Calculated properties

Experimentally, SmN (Fm-3m) has an ordered moment of 0.035 μB (for Sm). With HISS, we obtain for samarium nitride in Fm3̄m (remark: doubtful: the run may have ended in a false, metastable or unconverged electronic or spin state) a largest local magnetic moment (spin contribution) of 5.234 μB.
With hybrid DFT (HSE06), we obtain for YMnAlS₄ in Imma (remark: not the ground state) a largest local magnetic moment (spin contribution) of 4.519 μB.
Calculations on a neutral Li interstitial in Na2Te3Mo3O16 in C2 (24-atom cell) with hybrid DFT (HSE06) (remark: doubtful: the result may have an error that comes from the set-up or the analysis) yield a largest local magnetic moment (spin contribution) of 0.454 μB.
Calculations on the (0 0 1) surface of ferropseudobrookite (iron dititanate) (slab thickness = 10.0 Å) with hybrid DFT (HSE06) yield a largest local magnetic moment (spin contribution) of 3.503 μB.